Q: What does vdW-DF give for Ti3Co2Ni [#15] (uniaxial [001] strain of -2.25%, laterally clamped)?
A: The density of states N(E) averaged over approximately EF ± 0.4 eV is 0.727 states/eV per atom.

Q: What does optPBE-vdW give for Co8InGeAl6 [#69]?
A: The density of states N(E) averaged over approximately EF ± 0.4 eV is 0.565 states/eV per atom, the spin polarization ratio near the Fermi energy is 16.09 % and the maximum local spin moment is 0.324 μ_B.

As measured, unstrained VAu4 (I4/m) has an ordered moment of 1 μB (for V, pulsed-field magnetization).
Q: What does HSE give for VAu4 [#12] (-0.8% equibiaxial strain in (001))?
A: The density of states N(E) averaged over approximately EF ± 0.4 eV is 0.228 states/eV per atom, the maximum local spin moment is 2.561 μ_B, the strain energy is 1.031 meV atom⁻¹ and the avg. in-plane stress (+ = tension) is -1.257 GPa.

Task: estimate the r²SCAN result for Zr5VC6 [#12] (-2.25% biaxial strain in (001), no Poisson relaxation).
Answer: density of states N(E) averaged over approximately EF ± 0.4 eV 0.249 states/eV per atom, strain energy 24.37 meV atom⁻¹ and avg. in-plane stress (+ = tension) -14.57 GPa

Task: estimate the PBEsol+U result for Ti3WO8 [#71].
Answer: density of states N(E) averaged over approximately EF ± 0.4 eV 0.334 states/eV per atom, spin polarization ratio near the Fermi energy 44.11 % and maximum local spin moment 0.821 μ_B

Task: estimate the r²SCAN result for Hf2Ti2Cr3N7 [#160] (under 6 GPa) (remark: doubtful).
Answer: density of states N(E) averaged over approximately EF ± 0.4 eV 0.266 states/eV per atom, spin polarization ratio near the Fermi energy -35.90 % and maximum local spin moment 2.422 μ_B

Task: estimate the GGA-PBEsol result for Pd2Au8InSn [#2] (-1.5% equibiaxial strain in (001)).
Answer: density of states N(E) averaged over approximately EF ± 0.4 eV 0.325 states/eV per atom and avg. in-plane stress (+ = tension) -1.794 GPa

Task: estimate the GGA-PBEsol result for TaVSi6C8 [#6] (uniaxial strain ∥ [100]: -1.5%).
Answer: density of states N(E) averaged over approximately EF ± 0.4 eV 0.242 states/eV per atom, spin polarization ratio near the Fermi energy 1.49 %, maximum local spin moment 0.447 μ_B, strain energy 3.204 meV atom⁻¹ and uniaxial stress (+ tensile, − compressive) -5.865 GPa

Task: estimate the GGA-PBEsol result for ScAg2O4 [#88] (uniaxial strain ∥ [001]: +0.75%) (remark: doubtful: the average over energy may be far from the value at the Fermi level itself, and can even change the other way).
Answer: density of states N(E) averaged over approximately EF ± 0.4 eV 0.504 states/eV per atom

Q: What does GGA-PBEsol give for CoAuCuBi3 [#164] (under 3 GPa)?
A: The density of states N(E) averaged over approximately EF ± 0.4 eV is 0.618 states/eV per atom.

Q: What does HSE give for AlTeS [#14] (remark: doubtful)?
A: The density of states N(E) averaged over approximately EF ± 0.4 eV is 0.177 states/eV per atom.

Q: What does GGA-PBEsol give for Co5B2 [#15]?
A: The density of states N(E) averaged over approximately EF ± 0.4 eV is 1.037 states/eV per atom, the spin polarization ratio near the Fermi energy is -54.28 %, the G_VRH is 99.23 GPa, the modulus of elasticity (Hill average) is 265.6 GPa, the maximum local spin moment is 1.190 μ_B and the polycrystalline Poisson's ratio ν (Hill average) is 0.338.